Simulation summary

[LDA] rutile-type tungsten dioxide, +2.4% equibiaxial strain in (001): mean atomic volume = 11 Å³/atom; vs expt.: unstrained WO2 (P21/c): volume = 11.09 Å³/atom (diffraction)
[mBJ] wurtzite gallium arsenide [P6_3mc], +0.75% equibiaxial strain in (0001): calculated bandgap energy = 1.4 eV; vs expt.: unstrained GaAs (F-43m): band gap = 1.43 eV (bulk)
[HSE06@PBE] BiSbTe3, ultrathin sheet, both in-plane lattice constants changed by +1.5%: calculated bandgap energy = 1.1 eV
[LDA] Co2AsI, sheet: electronic density of states near the Fermi level (within about 0.2 eV) = 0.965 states/eV per atom
[PBE] Sr2HfTiO6 [P4/mcc]: configurational energy (I4/m ordering taken as zero) = 8.681 meV/atom
[HSE06@PBE] Ca2Br3Cl [Pm], +2.4% uniaxial strain along [001]: calculated Eg (direct) = 5.965 eV
[PBEsol] Ta2WMo2 [Fmmm], +3% biaxial strain in the (001) plane: electronic density of states near the Fermi level (within about 0.2 eV) = 0.564 states/eV per atom, strain energy Es = 32.47 meV/atom, mean biaxial stress (tension positive) = 10.20 GPa
[PBE] InGa5N6 [Cm]: shortest N nearest-neighbour distance = 1.939 Å, longest N bond length in the first coordination shell = 2.154 Å